When CoS2O7 [C2, monoclinic] is calculated with r2SCAN+U, the density is 2.95 g/cc and the formation energy ΔE_cp relative to the most competing phases is 23 meV per atom.
When HfVF6 [Fm-3m, cubic] is calculated with r2SCAN+rVV10, the maximum local moment m_max is 2.24 μ_B, the saturation magnetisation μ_0M_s is 0.00 T and the energetic preference for ferromagnetism over the lowest-lying alternative ordering is -4 meV per magnetic atom.
When MnTiI2Cl2 [P-3m1, trigonal] is calculated with r2SCAN+U+rVV10, the density is 4.18 g/cc and the formation energy ΔE_cp relative to the most competing phases is 86 meV per atom.
We ran DFT-HSE06 on RbLuZnSe3 [Cmcm] and found that its calculated smallest direct gap is 3.13 eV.
We ran DFT-r2SCAN on SiAs2 [P-42m, tetragonal] and found that its net spin moment is 0.00 Bohr magnetons per atom.
We ran DFT-HSE06 on Sr4CaO5 [I4/m, tetragonal] and found that its calculated smallest direct gap is 4.97 eV, its density is 4.75 g/cc and its formation energy ΔE_cp relative to the most competing phases is 18 meV per atom.
We ran DFT-r2SCAN on Lu2(CN2)3 [R32, rhombohedral] and found that its volume is 15.2 Å^3/atom. When it is measured, the volume is 15.16 Å³/atom (293 K, diffraction).
When Sr2La2Cr3MoO12 [C2/m] is calculated with DFT-r2SCAN, the density is 6.28 g/cc, the formation energy ΔE_cp relative to the most competing phases is 14 meV per atom and the cohesive energy E_c is 6.05 eV atom⁻¹.
When NaMg2Zn2Sb3 [R-3m] is calculated with DFT-HSE06, the calculated E_g is 1.12 eV.
When Eu2(CN2)F2 [P-3m1, trigonal] is calculated with DFT-r2SCAN (remark: the magnetic order is undecided), the net spin moment is 2.00 Bohr magnetons per atom.
When Na2ZnS2 [Ibam, orthorhombic] is calculated with DFT-HSE06, the calculated smallest direct gap is 3.49 eV and the density is 2.74 g/cc.
We ran DFT-HSE06 on Tl2Hg3S4 [C2, monoclinic] and found that its calculated smallest direct gap is 2.38 eV.